{"compound": "PdTe", "space_group": "R3m", "measured": "PdTe (P63/mmc): volume 21.17 Å³/atom (diffraction)", "method": "DFT-r2SCAN", "volume [Å^3/atom]": 23}
{"compound": "RuO4", "space_group": "C2/c", "method": "optB86b-vdW", "volume [Å^3/atom]": 15}
{"compound": "GeTe3", "space_group": "P3m1", "method": "DFT-r2SCAN", "volume [Å^3/atom]": 31}
{"compound": "half-Heusler LuNiBi", "space_group": "F-43m", "method": "DFT-r2SCAN", "volume [Å^3/atom]": 21}
{"compound": "NO2F", "space_group": "Fmm2, No. 42", "method": "r2SCAN+rVV10", "volume [Å^3/atom]": 13}
{"compound": "copper magnesium oxide (Cu2MgO4)", "space_group": "I4_1/a, No. 88", "method": "r2SCAN+U", "volume [Å^3/atom]": 10}
{"compound": "scandium technetium carbide (ScTcC2)", "space_group": "P6_3/mmc, No. 194", "method": "DFT-r2SCAN", "volume [Å^3/atom]": 11}
{"compound": "NaIrSe2", "space_group": "P63/mmc", "method": "r2SCAN+rVV10", "volume [Å^3/atom]": 21}
{"compound": "AcHO", "space_group": "P4/nmm, No. 129", "method": "DFT-r2SCAN", "volume [Å^3/atom]": 18}
{"compound": "InAsS3", "space_group": "Cmc2_1, No. 36", "method": "rev-vdW-DF2", "volume [Å^3/atom]": 22}
{"compound": "BaSrHf2O6", "space_group": "Pmn21", "method": "DFT-r2SCAN", "volume [Å^3/atom]": 14}
{"compound": "vanadium nitride (V3N)", "space_group": "C222_1, No. 20", "method": "DFT-r2SCAN", "volume [Å^3/atom]": 11}
{"compound": "potassium niobium selenide (KNbSe2)", "space_group": "Cm, No. 8", "measured": "KNbSe2 (P63/mmc): volume 22.34 Å³/atom (diffraction)", "method": "r2SCAN+rVV10", "volume [Å^3/atom]": 24}
{"compound": "Li-Pb-Bi compound Li4PbBi3", "space_group": "I4/mmm, No. 139", "method": "DFT-PBEsol", "volume [Å^3/atom]": 23}
{"compound": "thulium gallium arsenide (Tm2GaAs2)", "space_group": "P4/nmm, No. 129", "system": "spin-unpolarized", "method": "DFT-r2SCAN", "volume [Å^3/atom]": 23}
{"compound": "LaSbSiO6", "space_group": "P-6c2, No. 188", "method": "DFT-HSE06", "volume [Å^3/atom]": 13}
{"compound": "SbTe2", "space_group": "P-3m1, No. 164", "method": "rev-vdW-DF2", "volume [Å^3/atom]": 32}
{"compound": "hafnium zirconium indium boride (Hf2ZrInB4)", "space_group": "P3m1, No. 156", "method": "DFT-r2SCAN", "volume [Å^3/atom]": 13}
{"compound": "CoNi2", "space_group": "I4/mmm", "method": "DFT-r2SCAN", "volume [Å^3/atom]": 11}
{"compound": "Pt2GeP2S", "space_group": "Pca21", "method": "DFT-HSE06", "volume [Å^3/atom]": 16}
{"compound": "lithium yttrium iron hydride (LiYFeH6)", "space_group": "F-43m, No. 216", "method": "DFT-r2SCAN", "volume [Å^3/atom]": 8}
{"compound": "CsCuAuVTe4", "space_group": "Pna2_1, No. 33", "method": "r2SCAN+rVV10", "volume [Å^3/atom]": 31}
{"compound": "FePd", "space_group": "P4/nmm", "method": "DFT-r2SCAN", "volume [Å^3/atom]": 14}
{"compound": "RbZnBrCl2", "space_group": "Pnma, No. 62", "method": "r2SCAN+rVV10", "volume [Å^3/atom]": 29}